First-principles data

formula  space group  experiment  functional  V/N [Å³ per atom]
La2O5Pd2  P42/m, #84  volume = 14.05 Å³/atom (diffraction)  HSE06  14.0
CaIrSi  Pnma  -  r2SCAN  17.8
GeO4Zr  Cmmm, #65  GeO4Zr (I41/a): volume = 10.41 Å³/atom (diffraction)  HSE06  11.0
Nb2V2C3  C2/m  -  r2SCAN  11.4